Formula & Space group & measured & Theory & Remark & Result \\
\hline
La2YTh & #123 & - & anisotropic Eliashberg theory in PBEsol & - & superconducting transition temperature from anisotropic Eliashberg theory 7.3 K \\
TlFe3Te3 & #11 & TlFe3Te3 (P63/m): volume 22.84 Å³/atom (diffraction) & r2SCAN+rVV10 & - & mean atomic volume 23.5 Å3/atom \\
Rb2LiAsO4 & #36 & volume 16.88 Å³/atom (diffraction) & r²SCAN & - & mean atomic volume 16.7 Å3/atom \\
LuScSe2 & #123 & - & r²SCAN & - & magnetic moment per atom 0.00 Bohr magnetons per atom \\
ilmenite-type NaMgCl3 & - & - & r2SCAN+rVV10 & - & magnetic moment per atom 0.00 Bohr magnetons per atom \\
PHF2 & #11 & - & r2SCAN+rVV10 & - & formation energy from the elements -1.54 eV/atom \\
PaRhPd2 & #123 & - & GGA-PBEsol & - & magnetic moment per atom 0.00 Bohr magnetons per atom \\
Li2MgTiO4 & #82 & - & r²SCAN & - & maximum thickness-extensional electromechanical coupling k_t² 1.7 %; maximum longitudinal piezoelectric strain coefficient 3.5 pC/N; maximum longitudinal piezoelectric stress coefficient 0.41 C/m2; largest thin-film transverse piezoelectric coefficient e31,f 0.36 C/m2; highest longitudinal piezoelectric g constant 57.7 mV m/N; maximum energy harvesting figure of merit e31,f²/ε 2.2 GPa \\
Sc3MgZr4Pt8 & #221 & - & GGA-PBEsol & - & magnetic moment per atom 0.00 Bohr magnetons per atom \\
RbCl3 & #140 & - & r²SCAN & - & density 2.52 g cm⁻³; energy relative to competing phases 30 meV/atom; atomization energy per atom 2.35 eV/atom \\
LiGeBr3 & Pnma & - & r2SCAN+rVV10 & without LO-TO splitting & highest Γ-point phonon frequency 261 cm⁻¹ \\
ZrBeC & #187 & - & r²SCAN & - & phonon-limited resistivity at 300 K along the most conductive direction (r2SCAN) 8.60 μΩ-cm; resistivity anisotropy ρ_max/ρ_min (r2SCAN) 1.13; phonon-limited resistivity at 77 K from the Ziman formula (r2SCAN) 0.52 μΩ-cm; temperature coefficient of the phonon-limited resistivity at 300 K in r2SCAN 0.50 % per K; Drude relaxation time at 300 K (r2SCAN) 66.2 fs; r2SCAN plasma frequency 2.82 eV \\
cadmium carbodiimide & #194 & - & r²SCAN & - & magnetic moment per atom 0.00 Bohr magnetons per atom \\
ZrO(SO4) & C2/c & - & r²SCAN & - & electronic contribution to the dielectric constant 3.22; frequency of the lowest Γ-point optical mode 47 cm⁻¹; maximum phonon frequency ω_max at Γ (with NAC) 1286 cm⁻¹; mean polar phonon frequency 60 cm⁻¹ \\
AgZn7 & Fm-3m & - & r²SCAN & - & mean atomic volume 14.6 Å3/atom \\
Zr3Te2 & #139 & - & r2SCAN+rVV10, from the Fermi surface & - & average plasma frequency ωp 2.98 eV \\